When TiWSi2 (space group Imm2, orthorhombic) is calculated with GGA-PBEsol, the near-Fermi-level density of states (DOS, window half-width ≈ 0.2 eV) is 0.360 states/eV per atom, the ⟨vF⟩ is 5.167 10⁵ m/s, the VRH shear modulus G is 80.94 GPa, the VRH-averaged elastic modulus E is 212.1 GPa, the direction-averaged Drude plasma frequency is 4.497 eV and the directionally averaged resistivity–mean free path product is 14.89 10⁻¹⁶ Ω m².
We ran HSE06 on Cd2SPo (space group I-42d) and found that its lattice parameter along the a axis is 6.330 angstrom, its length of lattice vector c is 12.50 angstrom, its mass density is 6.179 g/cc, its average nearest-neighbor distance is 2.656 angstrom and its mean S–neighbor distance (4 nearest neighbors) is 2.572 angstrom.
We ran GGA-PBEsol on InHf2O (space group R3m, rhombohedral) and found that its heat of formation is -1.27 eV/atom.
When Zn3Pt2Nb (space group P4/mmm, tetragonal) (keeping the NbNi2Zn3 lattice) is calculated with HSE06, the near-Fermi-level density of states (DOS, window half-width ≈ 0.2 eV) is 0.221 states/eV per atom.
When MnCuLaGe2 (space group I-4m2, tetragonal) is calculated with PET-OMat-S (machine-learned potential) (remark: without LO-TO splitting), the highest-frequency Γ mode without LO–TO splitting is 240 cm-1.
We ran rev-vdW-DF2 on cubic TaKO3 (+1% uniaxial strain parallel to [111]) and found that its average volume per atom is 12.7 Å3/atom. Experimentally, unstrained TaKO3 (Pm-3m) has a volume of 12.69 Å³/atom (298 K, diffraction).
When Sn8Cu2AuIn (space group I4/mmm, tetragonal) is calculated with SevenNet-l3i5 (machine-learned potential), the heat of formation is 0.02 eV/atom.
We ran r²SCAN on Ga3AlSr4O10 (space group Fmm2, orthorhombic) and found that its mass density is 5.199 g/cc, its average nearest-neighbor distance is 1.975 angstrom, its lattice parameter along the a axis is 7.947 angstrom, its b lattice parameter is 15.56 angstrom, its length of lattice vector c is 7.716 angstrom and its mean bond length between the Sr site and its 7 nearest neighbours is 2.564 angstrom.
When InGa7Se6S2 (space group P3m1) (+1% uniaxial strain along [11-20]) is calculated with r²SCAN+D3(BJ), the calculated direct gap Eg,dir is 1.291 eV.
When Ga3La2Eu (space group P4/mmm, tetragonal) is calculated with GGA-PBEsol, the C13 is 44.80 GPa, the C33 is 69.20 GPa, the C44 is 39.61 GPa, the maximum local spin moment is 6.760 μ_B, the Poisson's ratio (Voigt–Reuss–Hill average) is 0.284 and the isotropic aggregate VP is 3.532 km s⁻¹.
When Au2CaSiSTe3 (space group Cm, monoclinic) is calculated with r²SCAN+D3(BJ)-ATM, the hole conductivity effective mass (directional harmonic mean) is 0.309 m0.
When GaAl2PAs2 (space group P3m1) is calculated with PET-OMAD-S (machine-learned potential), the heat of formation is -0.43 eV/atom.
When Ba4SeTe3 (space group Cmmm, orthorhombic) ((001)-plane biaxial strain: -0.8%) is calculated with SevenNet-0 (machine-learned potential), the energy difference ΔE with respect to the unstrained lattice is 0.350 meV atom⁻¹ and the average in-plane stress (tensile positive) is -0.179 GPa.
We ran EAM (force field) on NiCoZr2 (space group P2_1/m, monoclinic) ((001)-plane biaxial strain: -1%) (remark: doubtful: it relaxed to a cell whose proportions differ from the given one's by over 8%) and found that its average volume per atom is 15.9 Å3/atom.
We ran GGA-PBEsol on GaLiSe2 (space group P-4m2, tetragonal) and found that its CBM effective mass is 0.16 m0.
We ran HSE06 on SrBaSe2O6 (space group R-3, rhombohedral) (+0.5% uniaxial strain parallel to [1-100]) and found that its calculated VBM–CBM gap is 5.66 eV.